Simulation summary

Formula  Symmetry  Case  measured  Theory  Formation energy [eV per atom]
CaNb6Ga  Cmcm, No. 63  -  -  DFT-r2SCAN  -0.10
Nd2Tb4O8(O2)  P2_1/c, No. 14  -  -  DFT-r2SCAN  -3.54
SmBe2ScS5  Cm  -  -  r2SCAN+rVV10  -1.81
NaRh2NbO6  Pnma, No. 62  -  -  r2SCAN+rVV10  -1.82
YFe8Al4  I4/mmm, No. 139  -  -  DFT-r2SCAN  -0.18
PbSe3  P-421m  -  -  DFT-r2SCAN  -0.22
Ti2TcO6  Imm2  -  -  DFT-r2SCAN  -2.71
Ni2Au2Se5  Pca21  -  -  r2SCAN+rVV10  -0.18
Pb2ZrO5  P2_1/c, No. 14  -  -  r2SCAN+rVV10  -2.08
PdB3  P-1, No. 2  -  -  DFT-r2SCAN  -0.05
Sc2Ge5  Imma, No. 74  -  -  DFT-r2SCAN  -0.41
Sr2ZnI6  P-1, No. 2  -  -  DFT-r2SCAN  -1.53
vanadium(II) oxide  P6_3/mmc, No. 194  -  VO (cubic, Fm-3m): formation enthalpy = -432 kJ/mol  DFT-r2SCAN  -2.20
Mg2VO4  Cm, No. 8  -  -  DFT-r2SCAN  -2.76
Ba2PdO3  Immm, No. 71  -  -  DFT-r2SCAN  -2.20
ScBeCCl  P63mc  -  -  DFT-r2SCAN  -1.02
spinel magnesium scandium selenide  Fd-3m, No. 227  -  -  r2SCAN+rVV10  -1.83
Ti3Mn2H2  I4/mmm, No. 139  -  -  DFT-PBEsol  -0.35
Ga3Al2N5  P3m1, No. 156  -  -  DFT-r2SCAN  -1.04
chromium(V) fluoride  Pbcm, No. 57  -  formation enthalpy = -1244 kJ/mol (give or take 0.021, at 298 K, from gas-phase and heterogeneous equilibria)  r2SCAN+U+rVV10  -2.29
Y2TiO5  P2_1/c, No. 14  no spin  -  DFT-r2SCAN  -3.69
Ta3Fe6ZnGeSb  Imm2, No. 44  -  -  DFT-r2SCAN  -0.02
LaGaO3  P4/mbm  -  -  DFT-r2SCAN  -2.94
GeTeSe4  P1, No. 1  -  -  r2SCAN+rVV10  -0.09